When SnC (P63/mmc) is calculated with SCAN (remark: doubtful), the electronic density of states near the Fermi level (within about 0.2 eV) is 0.065 states/eV per atom.
We ran LDA (VWN) on ordered Hf0.5Ti0.5Si (Cmmm, no. 65) and found that its electronic density of states near the Fermi level (within about 0.2 eV) is 0.496 states/eV per atom and its Fermi velocity averaged over the Fermi surface is 4.008 10⁵ m/s.
When InBSb2 (P-4m2, no. 115) is calculated with DFT (PBEsol) (remark: doubtful), the electronic density of states near the Fermi level (within about 0.2 eV) is 0.129 states/eV per atom.
We ran SCAN on Ru2N (R-3m, no. 166) and found that its electronic density of states near the Fermi level (within about 0.2 eV) is 1.000 states/eV per atom and its Fermi velocity averaged over the Fermi surface is 4.616 10⁵ m/s.
When ordered Sc0.5In0.5Co3N (P4/mmm, no. 123) (-1% (001) biaxial strain) is calculated with DFT (PBEsol), the electronic density of states near the Fermi level (within about 0.2 eV) is 0.672 states/eV per atom, the spin polarization near the Fermi level is -18.62 %, the maximum atom-resolved spin moment is 0.879 μB, the strain energy E_s is 3.037 meV/atom and the mean in-plane stress σ_∥ (positive = tensile) is -4.200 GPa.
When MoRu2CN2 (P3m1, no. 156) is calculated with DFT (PBE), the electronic density of states near the Fermi level (within about 0.2 eV) is 0.371 states/eV per atom.
We ran DFT (PBE) on SnZn3Au3Ge (Pm, no. 6) and found that its electronic density of states near the Fermi level (within about 0.2 eV) is 0.309 states/eV per atom.
When ordered Ta0.5Nb0.5Ru (P4/mmm, no. 123) is calculated with DFT-LDA, the electronic density of states near the Fermi level (within about 0.2 eV) is 0.889 states/eV per atom and the Fermi velocity averaged over the Fermi surface is 3.968 10⁵ m/s.
We ran r2SCAN meta-GGA on hexagonal close-packed tin and found that its electronic density of states near the Fermi level (within about 0.2 eV) is 0.495 states/eV per atom.
We ran DFT (PBEsol) on PtRhW6 (P4/mmm, no. 123) and found that its electronic density of states near the Fermi level (within about 0.2 eV) is 0.872 states/eV per atom.
When Mn2FeCo (P4mm) (+0.75% biaxial strain in the (110) plane) is calculated with PW91, the electronic density of states near the Fermi level (within about 0.2 eV) is 0.935 states/eV per atom, the Fermi velocity averaged over the Fermi surface is 1.925 10⁵ m/s, the spin polarization near the Fermi level is 55.34 % and the maximum atom-resolved spin moment is 2.620 μB.
When MoNi (P4/mmm, no. 123) is calculated with rSCAN, the electronic density of states near the Fermi level (within about 0.2 eV) is 0.994 states/eV per atom and the Fermi velocity averaged over the Fermi surface is 4.097 10⁵ m/s.
We ran DFT (PBE) on ordered Hf0.5Zr0.25Ti0.25N (R3m, no. 160) (+1% uniaxial strain parallel to [11-20]) and found that its electronic density of states near the Fermi level (within about 0.2 eV) is 0.314 states/eV per atom.
When a sheet of FeCuO4 is calculated with DFT (PBEsol), the electronic density of states near the Fermi level (within about 0.2 eV) is 0.345 states/eV per atom, the spin polarization near the Fermi level is 15.63 % and the maximum atom-resolved spin moment is 2.096 μB.
We ran DFT (PBEsol) on Zn4ZrSrSb4 (P2/m, no. 10) and found that its electronic density of states near the Fermi level (within about 0.2 eV) is 0.450 states/eV per atom.
When Al2CuCo (Pmc21, no. 26) is calculated with DFT (PBEsol), the electronic density of states near the Fermi level (within about 0.2 eV) is 0.428 states/eV per atom.
When Cd2SbCl (R3m, no. 160) is calculated with DFT (PBEsol), the electronic density of states near the Fermi level (within about 0.2 eV) is 0.194 states/eV per atom and the Fermi velocity averaged over the Fermi surface is 3.724 10⁵ m/s.
When VSi (Amm2, no. 38) (+1% uniaxial strain parallel to [001]) is calculated with DFT (PBE), the electronic density of states near the Fermi level (within about 0.2 eV) is 0.576 states/eV per atom and the Fermi velocity averaged over the Fermi surface is 4.317 10⁵ m/s.
When Pt2Si (P-62m) (at 5 GPa) is calculated with DFT-LDA, the electronic density of states near the Fermi level (within about 0.2 eV) is 0.212 states/eV per atom.
When rock-salt hafnium nitride (Fm-3m, no. 225) is calculated with DFT (PBE), the electronic density of states near the Fermi level (within about 0.2 eV) is 0.312 states/eV per atom, the Fermi velocity averaged over the Fermi surface is 10.64 10⁵ m/s, the direction-averaged Drude plasma frequency is 9.148 eV and the directionally averaged resistivity–mean free path product is 6.613 10⁻¹⁶ Ω m². As measured, HfN (Fm-3m) has a plasma energy of 8.01 eV (film, 295 K, Drude-Lorentz fit to published optical spectra).
When AgCuO4 (Amm2) is calculated with DFT (PBEsol), the electronic density of states near the Fermi level (within about 0.2 eV) is 0.713 states/eV per atom.
We ran r2SCAN meta-GGA on Ni3IrGe2Si2 (Pm, no. 6) and found that its electronic density of states near the Fermi level (within about 0.2 eV) is 0.264 states/eV per atom.
When PtCo2Fe (Pmm2, no. 25) (+0.8% uniaxial strain parallel to [010]) is calculated with AM05, the electronic density of states near the Fermi level (within about 0.2 eV) is 0.922 states/eV per atom, the spin polarization near the Fermi level is -55.97 % and the maximum atom-resolved spin moment is 2.736 μB.
When D03 triiron silicide (in the Fe3Ga lattice) is calculated with r2SCAN meta-GGA, the electronic density of states near the Fermi level (within about 0.2 eV) is 0.774 states/eV per atom, the Fermi velocity averaged over the Fermi surface is 3.847 10⁵ m/s, the spin polarization near the Fermi level is -48.85 % and the maximum atom-resolved spin moment is 2.636 μB. Experimentally, unstrained Fe3Si (D0_3 (AlFe3 type), Fm-3m) has an ordered moment of 2.2 μB (for Fe, 0 K, C site).